* Hf2S in P63/mmc, +1.5% biaxial strain in the (0001) plane: MACE-MPA-0 (machine-learned potential) energy relative to the unstrained cell 8.870 meV/atom, mean in-plane stress, positive in tension 4.659 GPa
* ordered MgS0.5Se0.5 in P-4m2, -1.2% uniaxial strain along [001]: MGGAC theoretical band gap 4.17 eV
* CdSbP in P3m1: optB88-vdW bulk modulus 38 GPa
* CaZrSi2O7 in C2: DFT (LDA) volume 12.0 Å³/atom; vs measured: volume 12.38 Å³/atom (diffraction)
* GeLaMn2Si in I4mm: DFT-PBEsol volume 16.9 Å³/atom
* ordered Mo0.375W0.625 in I-4m2, on the lattice of Nb3W5: DFT (r2SCAN) phonon-limited resistivity at 300 K 7.1 μΩ cm
* ordered Mg0.4Hg0.2Zn0.4Te in R3m: r2SCAN+D4 hole mass (harmonic mean over directions) 0.272 m_e
* AlCuTi2 in P4/mmm: PET-OMat-S (machine-learned potential) energy of formation -0.24 eV/atom
* ClGaSe in P21/m: SevenNet-0+D3(BJ) (machine-learned potential) (remark: doubtful: it relaxed to a cell whose proportions differ from the given one's by over 8%) volume 25.5 Å³/atom
* Cu4LaY in F-43m: DFT-PBEsol density 7.827 g/cm³, mean distance to the nearest neighbour 2.755 Å, lattice constant a 7.423 Å, mean distance from the Cu site to its 6 nearest neighbours 2.624 Å
* Ca4NPTe in Cmcm: PET-OMat-S (machine-learned potential) (remark: without LO-TO splitting) top optical phonon 480 cm-1
* Ni2AgAu in P2/m: DFT (r2SCAN) density 12.33 g/cm³, mean distance to the nearest neighbour 2.676 Å, lattice constant a 4.608 Å, lattice constant b 2.745 Å, lattice constant c 4.808 Å, β of the conventional cell 110.8 °
* Hf2RhZr in P4/mmm: DFT (r2SCAN) (remark: doubtful) mean Fermi velocity 3.191 10⁵ m/s
* TaS2IBr in P-1: r2SCAN+D3(BJ) lowest optical phonon at the zone centre (negative if imaginary) 63.57 cm⁻¹
* Cu2MnNi in I4/mmm, on the lattice of MnPtCu2: HISS net moment 1.28 μB/atom
* YZn2Zr in Fm-3m: TM volume 19.9 Å³/atom
* B2NP in Pmc21, +1.2% biaxial strain in the (001) plane: rSCAN volume 8.8 Å³/atom
* Mg2SnO4 in Pbam: DFT-PBEsol highest zone-centre vibration of the computed cell 675.4 cm⁻¹
* BaLa2Ag3 in P4/mmm: hybrid DFT (HSE06) theoretical band gap 0.00 eV
* C6Nb5Zr in P4/mmm: PET-MAD-S 1.6 (machine-learned potential) (remark: without LO-TO splitting) top optical phonon 570 cm-1
* Au2Cu2Mg2ScZr in P-4m2: DFT (r2SCAN) energy of formation -0.46 eV/atom
* LiS2Sc in P3m1: HISS+SOC (remark: without LO-TO splitting) top optical phonon 424 cm-1
* Br2ClSi in C2/m, at 1 GPa: DFT (LDA) volume 25.4 Å³/atom
* GeN4Y2Zn in I-4: r2SCAN+D3(BJ)-ATM lowest optical phonon at the zone centre (negative if imaginary) 154.1 cm⁻¹, mean electronic relative permittivity 6.128, long-wavelength refractive index (mean over directions) 2.475, birefringence (extraordinary less ordinary index) -0.017
* Pb7Se2Te5 in C2/m: rVV10 theoretical band gap 0.50 eV
* AgMgY2 in Fm-3m: PET-OMat-S (machine-learned potential) shear modulus (Hill average) 22.28 GPa, Young's modulus (Hill average) 58.23 GPa, elastic constant C11 68.29 GPa, elastic constant C12 41.28 GPa, elastic constant C44 31.15 GPa, Poisson's ratio (Hill average) 0.307
* ordered AlP0.25As0.25Sb0.5 in Amm2: DFT-PBEsol mean electron mass 0.17 m_e
* Ge3PbSiSn7 in P3m1: PET-OMat-S (machine-learned potential) volume 32.5 Å³/atom
* AlCaPdSi2 in I-4m2: AM05 energy of formation -0.67 eV/atom
* Br2ILi in P63/mmc, -1% uniaxial strain along [1-100]: DFT (r2SCAN) mean transverse strain 0.215 %
* Sr3Zn3Bi2AsH3 in R3: hybrid DFT (HSE06) density 6.174 g/cm³, mean distance to the nearest neighbour 2.161 Å, lattice constant a 7.675 Å, lattice constant c 15.10 Å, mean distance from Bi to its 3 nearest neighbours 2.747 Å, mean distance from As to its 3 nearest neighbours 2.481 Å
* AlCl2F2K in P4/mmm: DFT-PBEsol elastic Debye temperature 453.4 K